Within GGA-PBEsol, tetragonal PbSnHf4As6 (I-42m, No. 121) (+1.6% equibiaxial strain in (100)) (remark: without LO-TO splitting) is found to have a highest phonon wavenumber at q = 0 (without LO–TO splitting) of 242 cm^-1.
Within r²SCAN, tetragonal NbTlNa2O4 (I-42m, No. 121) (remark: without LO-TO splitting) is found to have a highest phonon wavenumber at q = 0 (without LO–TO splitting) of 806 cm^-1.
Ga7AsSb6 (R3m) was studied in GGA-PBEsol, where its DOS within ~0.4 eV of EF equals 0.053 states/eV per atom, its modulus of rigidity (Hill average) equals 31.76 GPa, its VRH Young's modulus equals 79.54 GPa, its elastic stiffness constant C11 equals 100.4 GPa, its elastic stiffness constant C12 equals 32.84 GPa and its elastic stiffness constant C13 equals 26.76 GPa.
trigonal ordered Sn0.25Ge0.125Si0.625 (P3m1, No. 156) (+1.6% equibiaxial strain in (0001)) was studied in OFR2, where its volume per atom equals 24.2 A^3/atom.
orthorhombic La2B3C (Imm2, No. 44) was studied in PET-OMAD-S (machine-learned potential) (remark: without LO-TO splitting), where its highest phonon wavenumber at q = 0 (without LO–TO splitting) equals 750 cm^-1.
tetragonal CdFr2H4 (I4/mmm, No. 139) (shear strain of +3.6% between the [001] and [110] directions) was studied in HISS, where its calculated bandgap energy equals 2.56 eV.
Within AM05, orthorhombic Ga2MgO4 (Cmcm, No. 63) (remark: doubtful) is found to have a hole eff. mass (directional harmonic avg.) of 1.623 m₀.
Within r²SCAN, rhombohedral Sn4SSeTe2 (R-3m, No. 166) (external pressure of 1.5 GPa) is found to have a lattice constant a of 4.310 angstrom, a c-axis length of 41.91 angstrom, a D_calc of 6.213 g/cm^3 and an average nearest-neighbor distance of 3.000 angstrom.
Within BEEF-vdW, tetragonal TaHf3C4 (I4/mmm, No. 139) is found to have a volume per atom of 12.2 A^3/atom.
LiCuGa2Se2S2 (C2) (-1.2% biaxial strain in the (010) plane) was studied in GGA-PBEsol, where its volume per atom equals 20.2 A^3/atom.
monoclinic InSrClBr2 (P21/m, No. 11) (-2.4% equibiaxial strain in (001)) was studied in HSE12s, where its calculated bandgap energy equals 3.46 eV.
Within M05-2X, tetragonal Ga2SrSiN4 (I-42m, No. 121) is found to have a calculated bandgap energy of 5.66 eV.
Within HSE, monoclinic InAlSc2O6 (P21/c, No. 14) (remark: doubtful: the cell and its end members may not have kept one structure) is found to have an energy relative to the composition-weighted average of ScAlO3 and ScInO3 in their Pnma forms of 23.29 meV/atom.
Within GGA-PBEsol, W4ZnGeC2 (P-6m2) (remark: without LO-TO splitting) is found to have a highest phonon wavenumber at q = 0 (without LO–TO splitting) of 635 cm^-1.
Ru2CuAl3 (Cmmm) (on the lattice of Ru2AuAl3) was studied in r²SCAN, where its wavenumber of the lowest-lying optical phonon at the Brillouin zone centre (negative if imaginary) equals 125.8 cm^-1.
CaLaCuGa (F-43m) was studied in r²SCAN, where its λ equals 0.691 and its electron mean free path λ (300 K) equals 3.583 nm.
Within HSE, rhombohedral LaCaS2 (R-3m, No. 166) (using the CaYS2 cell parameters) is found to have a DOS within ~0.2 eV of EF of 0.285 states/eV per atom and a Fermi-surface average of vF of 7.243 10⁵ m/s.
tetragonal Ti4N3 (I4/mmm, No. 139) was studied in PET-MAD-S 1.6 (machine-learned potential), where its elastic stiffness constant C44 equals 129.8 GPa, its Poisson's ratio νH in the Hill approximation equals 0.234, its speed of sound (longitudinal, polycrystalline) equals 8.807 km s⁻¹, its transverse wave speed cT in a polycrystalline solid equals 5.187 km s⁻¹ and its Debye temperature (elastic) equals 776.3 K.
Within rVV10, gamma-N is found to have a wavenumber of the lowest-lying optical phonon at the Brillouin zone centre (negative if imaginary) of 36.76 cm^-1.
rhombohedral Be2KBO3F2 (R32, No. 155) was studied in DFT-LDA, where its average ε∞ equals 2.245, its static refractive index n(0) averaged over directions equals 1.498 and its double refraction (ne − no) equals -0.089. In the lab, it shows a refractive index of 1.406 (single crystal, at 589.3 nm, along c, oil immersion) and a size of the birefringence of 0.08 (single crystal, at 200 nm).
Within r²SCAN, tetragonal AlIn2 (I4/mcm, No. 140) (remark: without LO-TO splitting) is found to have a highest phonon wavenumber at q = 0 (without LO–TO splitting) of 349 cm^-1.
Within r²SCAN, Rb2PdH6 (Fm-3m) (+0.8% uniaxial strain along [110]) is found to have a static k value of 5.4.
tetragonal Mg3BN3 (P4/mmm, No. 123) (external pressure of 10 GPa) was studied in B1WC, where its volume per atom equals 9.8 A^3/atom. In the lab, Mg3BN3 (P63/mmc) at ambient pressure shows a volume of 12.46 Å³/atom (diffraction).
Ga2Al2N3P (P3m1) was studied in GGA-PBEsol, where its elastic stiffness constant C33 equals 282.9 GPa, its elastic stiffness constant C44 equals 68.38 GPa, its Poisson's ratio νH in the Hill approximation equals 0.279, its theoretical Vickers hardness (Hv, empirical model) equals 11.65 GPa, its speed of sound (longitudinal, polycrystalline) equals 7.622 km s⁻¹ and its transverse wave speed cT in a polycrystalline solid equals 4.219 km s⁻¹.
monoclinic Mo5Ta (P2/m, No. 10) (uniaxial strain ε = +2% along [100]) was studied in r2SCAN-L, where its DOS within ~0.2 eV of EF equals 0.519 states/eV per atom, its strain energy per atom equals 5.316 meV/atom and its uniaxial stress σ (positive in tension) equals 5.263 GPa.
rhombohedral ZnBe3S3Te (R3m, No. 160) was studied in PET-MAD-S 1.6 (machine-learned potential), where its formation enthalpy equals -0.93 eV/atom.
hexagonal GaZnY (P63mc, No. 186) (external pressure of 12 GPa) was studied in MS2, where its calculated bandgap energy equals 0.00 eV.
trigonal Cu2Mg2Sr3As4 (P-3m1, No. 164) was studied in HSE, where its average electron effective mass equals 0.36 m₀.
Within HSE, Cu4SnSiS6 (Cm) is found to have a lattice constant a of 6.536 angstrom, a cell parameter along the b axis of 11.28 angstrom, a c-axis length of 6.226 angstrom, a D_calc of 4.293 g/cm^3, an average nearest-neighbor distance of 2.240 angstrom and a β angle of the conventional unit cell of 90.32 °.
rhombohedral ZnMgTlBO3Br2 (R3, No. 146) was studied in r²SCAN (remark: without LO-TO splitting), where its highest phonon wavenumber at q = 0 (without LO–TO splitting) equals 1266 cm^-1.
Within r²SCAN, BaSrHf2O6 (R3) is found to have a volume per atom of 15.4 A^3/atom.
Within GGA-PBEsol, Lu2Si2Se7 (C2/m) is found to have a wavenumber of the lowest-lying optical phonon at the Brillouin zone centre (negative if imaginary) of -124.7 cm^-1.